* MgRhAl [P-62m]: PBEsol (remark: without LO-TO splitting) highest Γ-point phonon frequency 380 cm⁻¹
* Lu₂NO [No. 166]: r²SCAN cell volume per atom 12.9 Å³/atom
* BaCuIn3 [Pm-3m]: PBEsol density of states N(E) averaged over approximately EF ± 0.2 eV 0.677 states/eV per atom, Hill shear modulus 9.52 GPa, Young's modulus (Voigt–Reuss–Hill average) 26.65 GPa, second-order elastic constant C11 77.63 GPa, second-order elastic constant C12 27.15 GPa, second-order elastic constant C44 4.27 GPa
* TaNbNi [Fmmm]: HSE12s+SOC calculated bandgap 0.00 eV
* MnCo2Ge [Fm-3m], at 5 GPa: HSE06 cell volume per atom 11.4 Å³/atom
* TiZrGeSe₆ [No. 146]: LDA (remark: doubtful: it includes the strain energy of another functional's geometry) formation energy from the elements -0.80 eV atom⁻¹
* KCoO₂ [No. 129], -2% equibiaxial strain in (001): B3LYP (remark: not the ground state) maximum site-projected spin moment 2.883 Bohr magnetons, strain energy per atom 6.662 meV atom⁻¹, mean in-plane normal stress in the tension-positive convention -3.633 GPa
* Nb₄VCN₄ [No. 187]: PBEsol formation energy from the elements -1.09 eV atom⁻¹
* In₂Al₃GaP₆ [No. 1]: r²SCAN static k value 10.8
* MoVSe₂Te₂ [No. 156]: LDA+SOC magnetization M 0.13 μ_B/atom
* LiZnSbO₄ [No. 82]: HSE06 lowest q = 0 optical phonon frequency ν_opt (minus sign if imaginary) 154.5 cm⁻¹
* Ba₂AuO₂I [No. 166]: PBEsol orientationally averaged refractive index in the long-wavelength limit 2.049, optical anisotropy Δn (ne − no) 0.044
* CoNi3Al2 [P2/m]: vdW-DF magnetization M 0.27 μ_B/atom
* CoCu₂In₂ [No. 156], 16 GPa: HSE12s (remark: doubtful: the run may have ended in a false, metastable or unconverged electronic or spin state) cell volume per atom 15.4 Å³/atom
* CsCl-type RhHf: HSE06 (remark: without LO-TO splitting) highest Γ-point phonon frequency 136 cm⁻¹
* ZrRhPtAu [No. 47]: PET-MAD-S 1.6 (machine-learned potential) lowest q = 0 optical phonon frequency ν_opt (minus sign if imaginary) 97.37 cm⁻¹
* Fe7Al2 [P-3m1]: r²SCAN-L cell volume per atom 11.8 Å³/atom
* Ti₂PdN [No. 160]: PET-OMAD-S (machine-learned potential) cell volume per atom 12.3 Å³/atom
* NiPdZn₂As₂ [No. 115]: PBEsol cell volume per atom 15.8 Å³/atom
* K₂PtS₂ [No. 36]: SevenNet-0 (machine-learned potential) cell volume per atom 25.4 Å³/atom [measured: K2PtS2 (Immm): volume 23.82 Å³/atom (diffraction)]
* KZnSb [P-6m2]: HSE06 lattice parameter a 4.537 Å, ρ_calc 3.888 g/cc, avg. NN distance rNN 3.003 Å
* Nb₂FeMn [No. 225]: HSEsol magnetization M 0.68 μ_B/atom
* Cu₂Sb (dicopper antimonide) [No. 225], in the unit cell of Rh₂Sb: BEEF-vdW density of states N(E) averaged over approximately EF ± 0.2 eV 0.377 states/eV per atom, average vF 8.987 10⁵ m/s
* Au₂Cu₃ [No. 139]: PBEsol cell volume per atom 13.6 Å³/atom